DFT results

Compound	Space group	Case	Theory	Remark	Result	measured
Cs2ScI5	P4/mmm	-	HSE06+BSE	-	exciton binding energy (lowest direct state) 1.201 eV; lowest optically allowed excitonic transition energy 2.203 eV	-
C10H18Br2N4O2Sn	P-1	-	HSE06+BSE	-	exciton binding energy (lowest direct state) 1.101 eV; lowest optically allowed excitonic transition energy 3.781 eV; refractive index at λ = 589 nm from the Bethe–Salpeter equation 1.829	-
InZnCsCl6	P312, no. 149	-	G0W0+BSE	-	exciton binding energy (lowest direct state) 1.320 eV; lowest optically allowed excitonic transition energy 5.525 eV; refractive index at λ = 589 nm from the Bethe–Salpeter equation 1.744	-
Xe	Fm-3m, no. 225	-	HSE06+BSE	-	exciton binding energy (lowest direct state) 1.550 eV; lowest optically allowed excitonic transition energy 5.833 eV; refractive index at λ = 589 nm from the Bethe–Salpeter equation 1.604	Xe (solid, Fm-3m): exciton binding energy = 1 eV (Γ(3/2) exciton series, VUV absorption exciton series), refractive index = 1.49 (at 488 nm, 60 K)
C2N2	Pbca, no. 61	under biaxial strain of +2% in the (001) plane, other dimensions fixed	G0W0+BSE	-	exciton binding energy (lowest direct state) 4.158 eV; lowest optically allowed excitonic transition energy 6.500 eV; refractive index at λ = 589 nm from the Bethe–Salpeter equation 1.506	C2N2 (Pbca): refractive index = 1.462 (film, at 670 nm, 100 K, two-laser interferometry)
CrAgLiO4	I-4, no. 82	ε_[001] = +2.4%, uniaxial	G0W0+BSE	-	exciton binding energy (lowest direct state) 1.469 eV; lowest optically allowed excitonic transition energy 3.300 eV; E_onset (α = 10 μm⁻¹) 3.404 eV; R at 589 nm 10.07 %; index of refraction at 589 nm 1.930	-
C9H8BrNO	P-1, no. 2	-	HSE06+BSE	-	exciton binding energy (lowest direct state) 2.310 eV; lowest optically allowed excitonic transition energy 3.223 eV	-
C6H7IO3	P1, no. 1	-	HSE06+BSE	-	exciton binding energy (lowest direct state) 2.068 eV; lowest optically allowed excitonic transition energy 3.961 eV; refractive index at λ = 589 nm from the Bethe–Salpeter equation 1.770	-
SO2	Aea2, no. 41	under 6 GPa	HSE06+BSE	-	exciton binding energy (lowest direct state) 2.449 eV; lowest optically allowed excitonic transition energy 2.230 eV	-
C8H6BrN	P-1, no. 2	-	HSE06+BSE	-	exciton binding energy (lowest direct state) 1.588 eV; lowest optically allowed excitonic transition energy 3.008 eV; refractive index at λ = 589 nm from the Bethe–Salpeter equation 1.883	-
SbGaF6	R-3, no. 148	-	HSE06+BSE	-	exciton binding energy (lowest direct state) 0.977 eV; lowest optically allowed excitonic transition energy 4.497 eV; refractive index at λ = 589 nm from the Bethe–Salpeter equation 1.761	-
MgTiF6	Fm-3m	-	HSE06+BSE	-	exciton binding energy (lowest direct state) 3.568 eV; lowest optically allowed excitonic transition energy 4.537 eV; refractive index at λ = 589 nm from the Bethe–Salpeter equation 1.570	-
C2H7N3O2	P-1, no. 2	under 2 GPa	HSE06+BSE	-	exciton binding energy (lowest direct state) 2.979 eV	-
AlYB2O6	R-3, no. 148	-	HSE06+BSE	-	exciton binding energy (lowest direct state) 1.495 eV; lowest optically allowed excitonic transition energy 6.325 eV; refractive index at λ = 589 nm from the Bethe–Salpeter equation 1.797	-
C14H12Cl6Si2	P-1, no. 2	-	HSE06+BSE	-	exciton binding energy (lowest direct state) 1.916 eV; lowest optically allowed excitonic transition energy 4.330 eV; refractive index at λ = 589 nm from the Bethe–Salpeter equation 1.841	-
NaK2GeOF5	I4mm, no. 107	(110) in-plane biaxial strain of +1.5%	G0W0+BSE	-	exciton binding energy (lowest direct state) 1.885 eV; lowest optically allowed excitonic transition energy 5.339 eV; refractive index at λ = 589 nm from the Bethe–Salpeter equation 1.474	-
ZrY2CaO6	R3, no. 146	shear strain of +6.75% between the [0001] and [11-20] directions	HSE06+BSE	-	exciton binding energy (lowest direct state) 1.009 eV; lowest optically allowed excitonic transition energy 5.459 eV; refractive index at λ = 589 nm from the Bethe–Salpeter equation 2.060	-
C8H18N2O4	C2/m, no. 12	under 2 GPa	G0W0+BSE	-	exciton binding energy (lowest direct state) 3.122 eV; refractive index at λ = 589 nm from the Bethe–Salpeter equation 1.652	-
InScSi2O7	Imma, no. 74	(001) in-plane biaxial strain of -2%	HSE06+BSE	-	exciton binding energy (lowest direct state) 0.581 eV; refractive index at λ = 589 nm from the Bethe–Salpeter equation 2.033	-
ZrCaSiGeO7	P1, no. 1	(001) in-plane biaxial strain of -2.4%	HSE06+BSE	-	exciton binding energy (lowest direct state) 0.983 eV; lowest optically allowed excitonic transition energy 5.578 eV; refractive index at λ = 589 nm from the Bethe–Salpeter equation 1.919	-
M'-LuTaO4	P2/c	-	HSE06+BSE	doubtful	exciton binding energy (lowest direct state) 1.089 eV; lowest optically allowed excitonic transition energy 5.194 eV; refractive index at λ = 589 nm from the Bethe–Salpeter equation 2.205	-
C8H8OS2	P-1, no. 2	(001) in-plane biaxial strain of +1.5%	G0W0+BSE	-	exciton binding energy (lowest direct state) 1.194 eV; lowest optically allowed excitonic transition energy 2.924 eV; refractive index at λ = 589 nm from the Bethe–Salpeter equation 1.930	-
C6H4F8N2O6	P-1	-1.5% uniaxial strain along [100]	HSE06+BSE	-	exciton binding energy (lowest direct state) 5.311 eV; lowest optically allowed excitonic transition energy 3.857 eV	-
CSe2	P42/mnm, no. 136	input structure in space group P42/mnm	evGW0+BSE	-	exciton binding energy (lowest direct state) 2.227 eV; refractive index at λ = 589 nm from the Bethe–Salpeter equation 1.892	-